Q: What does PET-OMat-S (machine-learned potential) give for the Hf-Ni-Al compound HfNiAl5 [P4/mmm]?
A: The lowest ω_opt(Γ) (< 0 if imaginary) is 135.2 cm-1.

Task: estimate the DFT (r2SCAN) result for gallia [Pnma] (remark: doubtful: the cells may differ in a second way, such as a distortion that only some of them made, so their differences needn't come from the stated change).
Answer: average volume per atom 12 Å³/atom
In experiments on Ga2O3 (C2/m), the volume is 10.44 Å³/atom (273 K, diffraction).

Task: estimate the DFT-PBEsol result for CdIn2GeSb3As [Cm].
Answer: average volume per atom 31 Å³/atom

Q: What does DFT-PBEsol give for CaMnSe2O8 [C2/m] (same cell size and shape as CaMnS2O8)?
A: The net magnetic moment μ is 0.4 μB/atom.

Q: What does DFT (r2SCAN) give for Gd2B (gadolinium boride) [R-3m]?
A: The average volume per atom is 25 Å³/atom.

Task: estimate the hybrid DFT (HSE06) result for the Pt-Pd compound PtPd2 [P-3m1] (+2% (0001) biaxial strain).
Answer: computed band gap E_g 0.0 eV

Q: What does SG4 give for the Zr-Cu-Zn compound Zr2CuZn6 [P6/mmm]?
A: The average volume per atom is 16 Å³/atom.

Task: estimate the DFT-PBEsol result for the Mo-Co-Al compound MoCoAl2 [P4/mmm] (remark: not the ground state; doubtful).
Answer: average volume per atom 13 Å³/atom